Simulation summary

- AuSiP in R3m, No. 160: r²SCAN+rVV10 magnetization M 0.00 μB per atom
- MoZnHgO4 in F-43m, No. 216: r2SCAN meta-GGA volume per atom 22.0 Å³/atom
- 6H-MnRbCl3: r²SCAN+rVV10 theoretical density 3.24 g cm⁻³, ΔE vs. competing phases -12 meV atom⁻¹, cohesive energy per atom 3.63 eV per atom; vs experiment: density 3.11 g/cm³ (hexagonal, single crystal)
- PbTi2N in P6_3/mmc, No. 194: r2SCAN meta-GGA formation energy -1.04 eV per atom
- BiF3 in R-3c, No. 167: r²SCAN+rVV10 magnetization M 0.00 μB per atom
- AlMnCu2 Heusler alloy in Fm-3m, No. 225, transition: Curie: GGA-PBE magnetic energy difference E_disordered − E_ordered 130 meV per spin, retention of local moment size upon spin disordering 100 %, pressure change ΔP induced by magnetic disorder 0.4 GPa
- K2CuP in Cmcm, temperature: 300, doping: 20: a constant relaxation time in r²SCAN CRTA Seebeck coefficient α at an n-type carrier density of 10²⁰ cm⁻³ and 300 K -73 uV/K, S (p-type, 10²⁰ cm⁻³, 300 K, constant τ) 247 uV/K
- Heusler InPd2Mg: GGA-PBE theoretical density 8.55 g cm⁻³, ΔE vs. competing phases -49 meV atom⁻¹, cohesive energy per atom 3.47 eV per atom, electronic density of states at the Fermi level N(EF) 0.38 per eV per atom
- AlYCaO4 in P4/nmm, No. 129: r2SCAN meta-GGA formation energy -3.51 eV per atom
- Na2C2O4 in P2_1/c, No. 14: HSE06 hybrid DFT calculated band gap 5.29 eV
- Co7Fe6Y in R-3c, No. 167: r2SCAN meta-GGA magnetization M 2.04 μB per atom
- AlIr2Tb2 in Immm, No. 71: r2SCAN meta-GGA formation energy -1.02 eV per atom
- Mn2WB4 in Immm, No. 71: GGA-PBE site magnetic moment (max.) 1.67 μB, volume magnetization μ0M 0.67 T, absolute DOS spin polarization at EF 40 %, lowest energy among non-FM spin configurations, referenced to FM 29 meV per magnetic atom
- FeRbO2 in P4_12_12, No. 92: r²SCAN+U volume per atom 17.3 Å³/atom; vs experiment: FeRbO2 (Pbca): volume 16.86 Å³/atom (298 K, diffraction)
- SrHgSn in P63mc: GGA-PBE volume per atom 29.9 Å³/atom
- GaPdTh in P-62m, No. 189: r2SCAN meta-GGA volume per atom 21.1 Å³/atom